Compound; Symmetry; Case; Theory; Remark; Result; experiment
YBiO2I2; P4mm; -; rVV10; -; electron band mass 0.23 m_e; -
AlGa₅InSb₇; #160; -; DFT-PBEsol; without LO-TO splitting; highest-frequency Γ mode without LO–TO splitting 316 cm^-1; -
CaCoF6; R-3m; -; r2SCAN+rVV10; -; maximum local spin moment 3.464 μ_B; -
BN; P63/mmc; started as NiAs type; r2SCAN+rVV10; -; average volume per atom 5.4 A^3/atom; BN (F-43m): volume 5.91 Å³/atom (diffraction)